Q: What does Boltzmann equation in r2SCAN give for triclinic Na$_3$Si$_3$N$_5$ (P$\bar{1}$, #2)?
A: The off-diagonal share of the lattice thermal conductivity at 300 K from r2SCAN Boltzmann transport is 6.94 %, the lattice thermal conductivity anisotropy ratio κ$_{max}$/κ$_{min}$ at 300 K (BTE, r2SCAN) is 1.51, the smallest principal value of the lattice thermal conductivity tensor at 300 K calculated with the r²SCAN functional is 5.97 W/(m K), the mean relative phonon linewidth at 300 K (BTE, r2SCAN) is 1.31 % and the direction-averaged lattice contribution to the thermal conductivity at 300 K from Boltzmann transport theory at the r2SCAN level is 7.40 W/(m K).

Q: What does r2SCAN give for monoclinic SnHgAg$_2$Te$_2$S$_2$ (C2, #5)?
A: The average volume per atom is 29.0 Å3/atom.

Task: estimate the r2SCAN result for tetragonal Ti$_2$N$_2$F (I4/mmm, #139).
Answer: formation enthalpy -2.34 eV/atom

Experiment gives InSr2LiB4O10 (P21/c) a volume of 11.30 Å³/atom (diffraction).
Task: estimate the r2SCANh result for monoclinic InSr$_2$LiB$_4$O$_{10}$ (P2$_1$/c, #14).
Answer: average volume per atom 11.3 Å3/atom

Task: estimate the a photodiode's simulation (drift-diffusion, with HSE06's gap and AMSET on r2SCAN's bands) result for SrCa5O6 (C2/m).
Answer: photodiode 3 dB bandwidth 4.24 GHz, bandwidth × quantum efficiency 4.24 GHz, J$_{sat}$ 504.9 A/cm² and quantum efficiency at a wavelength of 193 nm 100 %

Task: estimate the Boltzmann equation in r2SCAN result for trigonal InTiZrN (P$\bar{3}$m1, #164).
Answer: off-diagonal share of the lattice thermal conductivity at 300 K from r2SCAN Boltzmann transport 1.00 % and mean relative phonon linewidth at 300 K (BTE, r2SCAN) 0.60 %

Q: What does r2SCAN+rVV10 give for tetragonal BeCd$_4$Te$_5$ (I$\bar{4}$, #82)?
A: The r2SCAN phonon thermal conductivity in the a direction at 300 K from Boltzmann transport theory is 3.80 W/(m K), the κ$_L$ along b at 300 K (r2SCAN, phonon BTE) is 3.80 W/(m K), the κ$_L$ along c at 300 K (r2SCAN-BTE) is 3.26 W/(m K), the phonon mean free path at 50% cumulative lattice thermal conductivity at 300 K (BTE, r2SCAN) is 175.3 nm, the isotropic average of the lattice thermal conductivity tensor at 300 K without isotopic disorder (phonon Boltzmann equation, r2SCAN meta-GGA) is 3.65 W/(m K) and the 4-phonon to total scattering rate ratio for heat-carrying modes (phonon BTE, r2SCAN, 300 K) is 17.9 %.

Q: What does strained cells' levels (r2SCAN, without spin-orbit coupling) give for rhombohedral Sb$_2$TeSe$_2$ (R3m, #160)?
A: The deformation potential E$_{def}$ of the valence band is 4.1 eV.

Task: estimate the r2SCAN0 result for tetragonal GaAg$_2$BS$_4$ (I$\bar{4}$, #82).
Answer: formation enthalpy -0.56 eV/atom

Task: estimate the r2SCAN result for orthorhombic CdCuCsS$_2$ (131) (Cmme, #67).
Answer: surface energy 0.30 J/m²

Task: estimate the r2SCAN result for tetragonal InMg$_2$CuSe$_4$ (I$\bar{4}$2m, #121).
Answer: net magnetic moment μ 0.00 μ_B/atom

Task: estimate the r2SCAN result for the (10-10) surface of GaTi3N2 (P63/mmc).
Answer: surface energy 1.69 J/m²

Task: estimate the r2SCAN, from the optical spectrum result for hexagonal PdMnGe (P$\bar{6}$2m, #189).
Answer: Drude plasma frequency 4.13 eV

Q: What does r2SCAN give for tetragonal GaCd$_2$AgTe$_4$ (I$\bar{4}$2m, #121)?
A: The ε$_{elec}$ from r2SCAN is 8.51.

Q: What does PBEsol give for Gd3CuO6 (P-1)?
A: The B$_0$ is 139 GPa.

Q: What does rev-vdW-DF2 give for AuSe4S2Br2 (P-1)?
A: The formation enthalpy is -0.01 eV/atom.